formula & space group & system & method & remark & result & experiment \\
\hline
ZrNbMo₂N₄ & P2/m, No. 10 & (001) biaxial strain, ε = -1.5% & GGA-PBE & - & mean density of states in a window of roughly ±0.2 eV centred on E_F 0.308 states/eV per atom & - \\
W₃ReSe₈ & P6̄m2, No. 187 & uniaxial strain ε = -0.8% along [112̄0] & PBE+D3(BJ) & - & magnetic moment 0.02 μB per atom & - \\
Sr₃Cr₂MnO₉ & P6₃/mmc, No. 194 & - & r²SCAN & - & magnetic moment 0.00 μB per atom & - \\
InGaN₂ & P6₃mc, No. 186 & at p = 6 GPa & GGA-PBE & doubtful: the gap is so narrow that the bands may be inverted & electron effective mass m* 0.07 m_0 & - \\
Cr₃Te₄ & C2/m, No. 12 & - & LAK & - & magnetic moment 1.43 μB per atom & saturation moment per atom = 0.986 μB (monoclinic) \\
Cr₃MnS₄ & P2/m, No. 10 & - & PET-OMat-S (machine-learned potential) & not the ground state & incompressibility 90 GPa & - \\
Ba₂SnTiO₆ & Fm3̄m, No. 225 & (001) biaxial strain, ε = -1% & GGA-PBE & - & density 6.561 g/cm³; average distance from each atom to its closest neighbor 2.173 Å; minimum first-shell coordination distance d_min of Ti 1.976 Å; maximum distance from Ti to its first-shell neighbors 2.013 Å; perpendicular strain ε_⊥ along the (001) normal 0.723 % & - \\
gallium monophosphide & R3̄m, No. 166 & (0001) biaxial strain, ε = +3.6% & GGA-PBE & - & total energy per atom referenced to zero strain 26.06 meV per atom; average of the two in-plane principal stresses (tension taken as positive) 5.082 GPa & - \\
La₂AgZnSb₄ & P4̄m2, No. 115 & (001) biaxial strain, ε = -1% & RPBE & - & mean density of states in a window of roughly ±0.2 eV centred on E_F 0.209 states/eV per atom; total energy per atom referenced to zero strain 1.808 meV per atom; average of the two in-plane principal stresses (tension taken as positive) -1.065 GPa & - \\
Ta₄InTe₄Se₄ & F4̄3m, No. 216 & - & PET-MAD-S 1.6 (machine-learned potential) & - & incompressibility 53 GPa & - \\
Ta₃Zn & Pmm2, No. 25 & - & GGA-PBEsol & - & lowest zone-centre optic mode frequency (negative when imaginary) -84.49 1/cm & - \\
ilmenite-type MgGeO3 & R-3 & at 2.5 GPa & r²SCAN & - & a 4.927 Å; unit cell dimension c 13.65 Å; density 5.031 g/cm³; average distance from each atom to its closest neighbor 1.890 Å; mean bond length between the Ge site and its 6 nearest neighbours 1.904 Å & MgGeO3 (ilmenite, R-3) at ambient pressure: a = 4.932, c = 13.723 Å (40 K, X-ray powder diffraction), density = 4.97 g/cm³ \\
RuSi₂ & Fm3̄m, No. 225 & - & PET-MAD-S 1.6 (machine-learned potential) & - & volume 14.8 Å³ per atom & - \\
delafossite copper indium oxide & R3̄m, No. 166 & (0001) biaxial strain, ε = +2.25% & GGA-PBE & without LO-TO splitting & top zone-centre optical mode 618 1/cm & unstrained CuInO2 (3-layer polytype, R-3m): highest zone-centre phonon = 678 cm⁻¹ (powder, Raman) \\
WHfSi₂O₈ & Pm, No. 6 & - & CHGNet 0.3.0 (machine-learned potential) & - & incompressibility 217 GPa & - \\
TmNiGe₂ & Immm, No. 71 & - & GGA-PBE & - & a 4.140 Å; b 8.480 Å; unit cell dimension c 15.86 Å & - \\
Sc₃Ga₂AlN₆ & P3m1, No. 156 & ε_biax = +3% in the (0001) plane, all other strains zero & HSE & - & calculated band gap E_g 3.26 eV & - \\
LuVSi₂ & Cmmm, No. 65 & - & GGA-PBE & - & volume 16.8 Å³ per atom & - \\
Mo₂TiNbN₄ & Pmmm, No. 47 & keeping the Hf₂TiNbN₄ lattice & LAK & - & calculated band gap E_g 0.00 eV & - \\
CaGa2P2 & P63/mmc & at 2 GPa & PET-OMAD-S (machine-learned potential) & - & volume 20.0 Å³ per atom & - \\
Ag₆BiSbO₈ & P2, No. 3 & - & GGA-PBEsol & - & volume 14.1 Å³ per atom & - \\
Ag₂CdPb & Fm3̄m, No. 225 & - & PET-OMat-S (machine-learned potential) & - & lowest zone-centre optic mode frequency (negative when imaginary) 63.18 1/cm & - \\
NbWS₃Se & P3m1, No. 156 & - & PBE+D3(BJ) & - & formation enthalpy -0.95 eV atom⁻¹ & - \\
Nb₂Mo₃ & C2/m, No. 12 & - & r²SCAN & - & volume 16.5 Å³ per atom & - \\
LiAg₂Pb & Fm3̄m, No. 225 & - & GGA-PBE & - & calculated band gap E_g 0.00 eV & - \\
zinc blende iron mononitride & - & - & GGA-PBEsol & - & mean density of states in a window of roughly ±0.2 eV centred on E_F 0.643 states/eV per atom; average Fermi velocity 3.715 10⁵ m/s & - \\
2H-gallium monoarsenide & - & uniaxially strained by +1.5% along [0001], zero transverse strain & GW (G0W0 from PBE) & - & calculated minimum vertical band gap 0.973 eV & unstrained GaAs (zincblende, F-43m): band gap = 1.43 eV \\
SnGeO4 & I41md & +1.5% biaxial strain in the (001) plane & GGA-PBEsol & - & a 6.625 Å; unit cell dimension c 6.051 Å; density 6.385 g/cm³; average distance from each atom to its closest neighbor 1.916 Å; minimum first-shell coordination distance d_min of Sn 2.048 Å; maximum distance from Sn to its first-shell neighbors 2.063 Å & - \\
Cs₄Si₃Se₃ & Fmm2, No. 42 & keeping the Cs₄Si₃Te₃ lattice & GGA-PBEsol & - & calculated band gap E_g 0.00 eV & - \\
Sc₂Ge₂Te₅ & P3̄m1, No. 164 & - & GGA-PBE & - & calculated minimum vertical band gap 0.779 eV & - \\
gold trisulfide & Fdd2, No. 43 & - & HSE06@PBE & doubtful: the step to a band edge, which was taken from another method's bands, may not hold here & calculated band gap E_g 0.84 eV & - \\
B2 ZrRu & - & (001) biaxial strain, ε = -2.4% & LDA & - & calculated band gap E_g 0.00 eV & - \\